Within DFT-HSE06, CdS (cadmium sulfide) in P6_3mc is found to have a calculated direct band gap of 2.16 eV. In the lab, CdS (zincblende, F-43m) shows a band gap of 2.53 eV (0 K, direct). The (10-10) surface of BaMgO2 in P3121 (another cut) was studied in DFT-r2SCAN, where its specific surface energy equals 1.12 J/m2. the CoZrPa (115) surface in Fddd (non-spin-polarized) was studied in DFT-r2SCAN, where its electron work function equals 3.66 eV. The (100) surface of DyFeO3 (dysprosium orthoferrite) in Pnma was studied in the study of adsorption in HSE06 (starting from r²SCAN's structures), where its H adsorption energy (HSE06) equals -0.80 eV, its ΔE_ads(CH3) at the HSE06 level equals 0.60 eV and its HSE06-calculated ΔE_H* − ΔE_CH3* equals -1.40 eV. TlCaCl3 (thallium calcium chloride) in Cmcm was studied in DFT-HSE06, where its calculated bandgap energy equals 5.04 eV. LuAsSe in Pnma was studied in r²SCAN+rVV10, where its net magnetic moment μ equals 0.00 μB/atom. the Cu3Pd2Pr (121) surface in Imm2 was studied in DFT-r2SCAN, where its specific surface energy equals 1.42 J/m2. InMo4O6 in P4/mbm was studied in DFT-HSE06, where its calculated bandgap energy equals 0.00 eV. Within r²SCAN+rVV10, claudetite I (arsenic trioxide) is found to have an exfoliation energy E_exf (dispersion term omitted) of 5.3 meV Å⁻². Within DFT-r2SCAN, CuAl5Se8 in F-43m is found to have an electron DOS mass of 0.17 m0, a hole DOS mass of 6.50 m0, a minimum energy separation to the next conduction band for states near the CBM of 0.13 eV, a minimum directional electron effective mass of 0.19 m0, a maximum directional electron effective mass of 0.19 m0 and an energy of the lowest opposite-spin conduction state above the conduction band minimum of 0.00 eV. Hf4Zn4LiN8 in P3m1 (non-spin-polarized) was studied in DFT-r2SCAN, where its cell volume per atom equals 11.6 Å3/atom. Within DFT-r2SCAN, Ni_i in Cu4Hf3Si2 in P-62m is found to have an interstitial nickel binding energy of -1.96 eV, a volume change on inserting one Ni atom of 15.7 Å^3 and a change in the cell's net magnetic moment due to a single nickel interstitial of 0.00 Bohr magnetons. the CdMgTe2 (100) surface in P-4m2 was studied in band alignment in G0W0 (on r²SCAN's bands), where its ionization energy (G0W0) equals 6.75 eV, its EA (G0W0) equals 3.96 eV, its G0W0 valence band offset (hole barrier) from CdTe at the most stable surface equals 0.45 eV, its G0W0 limiting barrier height from CdTe equals 0.45 eV and its E_CBM − E_CBM(CdTe) for the most stable facet in G₀W₀ equals 0.53 eV. Within DFT-r2SCAN, P_i in Zr3C2 in R-3m (remark: for that concentration alone) is found to have an interstitial phosphorus binding energy of 2.67 eV. Sc3Mg4Al in P4mm was studied in DFT-PBEsol, where its cell volume per atom equals 21.6 Å3/atom. Within DFT-r2SCAN, Sc5As3 in Pnma is found to have a bulk modulus B_0 of 91 GPa. Within r²SCANh, Al7W8TcO32 in Cm is found to have a calculated bandgap energy of 0.65 eV. Within DFT-r2SCAN, Zr18Se35 in P3m1 (non-spin-polarized) is found to have a heat of formation of -1.54 eV per atom. Within DFT-r2SCAN, Y3S2 in R-3m is found to have a bulk modulus B_0 of 77 GPa. Ba24RhSn7O40 in I-4 was studied in DFT-r2SCAN, where its ρ equals 5.90 g/cm³ and its atomisation energy per atom equals 5.14 eV per atom. InF3 (indium fluoride) in R-3c was studied in DFT-r2SCAN, where its ρ equals 4.83 g/cm³ and its atomisation energy per atom equals 4.06 eV per atom. In the lab, InF3 (R-3c) shows a density of 4.39 g/cm³ (hexagonal, 298 K) and a cohesive energy of 4.31 eV per atom (heats of formation). Mn3Ni in P-4m2 was studied in DFT-r2SCAN, where its calculated bandgap energy equals 0.00 eV. Within DFT-r2SCAN, the InAg5Y12 (111) surface in Immm is found to have an electron work function of 3.32 eV. the In2Ag2Se3S (30-1) surface in C2 was studied in r²SCAN+rVV10, where its specific surface energy equals 0.53 J/m2. Within the study of adsorption in the RPA (on RPBE's orbitals and structures), the BiPd6Tm (001) surface in P4/mmm is found to have an energy of on-top CO relative to the most favourable alternative site in the random-phase approximation of 0.42 eV. Within r²SCAN+rVV10, LaC2IO6 in C2/c is found to have a heat of formation of -1.86 eV per atom. K4BaNb5O15 in C2/m was studied in DFT-r2SCAN, where its ρ equals 5.11 g/cm³, its ΔE vs. competing phases equals -1 meV per atom, its atomisation energy per atom equals 6.07 eV per atom and its N(E_F) equals 0.15 per eV per atom. Li2CaGeO4 (lithium calcium germanate) in I-42m was studied in r²SCAN+rVV10, where its cell volume per atom equals 10.7 Å3/atom. Experimentally, it has a volume of 10.89 Å³/atom (diffraction). SnYGe in Cmcm was studied in DFT-r2SCAN, where its ρ equals 6.49 g/cm³, its ΔE vs. competing phases equals -8 meV per atom, its atomisation energy per atom equals 4.42 eV per atom and its N(E_F) equals 0.40 per eV per atom. Within DFT-r2SCAN, CrAlO3 in R-3 is found to have a ρ of 4.64 g/cm³, a ΔE vs. competing phases of 17 meV per atom and an atomisation energy per atom of 5.98 eV per atom. Within DFT-HSE06, Pr7MoNi8Bi8 in F-43m (remark: 4f levels left out) is found to have a calculated bandgap energy of 0.00 eV. Within DFT-r2SCAN, Ti8C5 in R-3m is found to have a shear modulus of 123 GPa and a modulus of elasticity of 300 GPa.